First-principles data

Formula & Space group & Functional & Volume [A^3/atom] & observed \\
\hline
rhombohedral BiAsSeTe2 & R3m & PBE+D3(BJ) & 28.2 & - \\
orthorhombic AlIn2Sb2As & Imm2 & PET-OMat-S (machine-learned potential) & 31.7 & - \\
monoclinic Zn3CdSeSTe2 & Cm & PET-OMAD-S (machine-learned potential) & 25.6 & - \\
BiSbSe2I2 & Pmc21 & PBE+D3(BJ) & 31.3 & - \\
L12 TaIr3 & Pm-3m & MACE-MPA-0 (machine-learned potential) & 15.1 & volume = 14.67 Å³/atom (diffraction) \\
monoclinic SnSiO4 & P21 & DFT (PBE) & 18.7 & - \\
triclinic zinc cadmium mercury sulfide (Zn3CdHg2S6) & P1 & PET-OMat-S (machine-learned potential) & 23.2 & - \\
tetragonal anhydrous lithium hydroxide & P4/nmm & SevenNet-l3i5+D3(BJ) (machine-learned potential) & 8.4 & volume = 9.08 Å³/atom (diffraction) \\
In2GaPAs2 & P3m1 & MACE-MPA-0 (machine-learned potential) & 26.7 & - \\
orthorhombic NiAl2 intermetallic & Immm & DFT (PBE) & 13.5 & - \\
trigonal Ga6As5N & P31m & DFT (PBEsol) & 20.3 & - \\
tetragonal magnesium zinc oxide (Mg4ZnO5) & I4/mmm & MACE-MPA-0+D3(BJ) (machine-learned potential) & 9.5 & - \\